{"compound": "stibnite-type bismuth sulfide", "method": "BLYP", "remark": "it relaxed far from the starting structure", "highest phonon at Γ with LO-TO splitting [cm⁻¹]": 285}
{"compound": "rutile iron(II) fluoride", "method": "r²SCAN+U", "elastic constant C33 [GPa]": 176, "elastic constant C44 [GPa]": 34.3, "elastic constant C66 [GPa]": 82.0, "measured": "C33 173.2 GPa (298 K)"}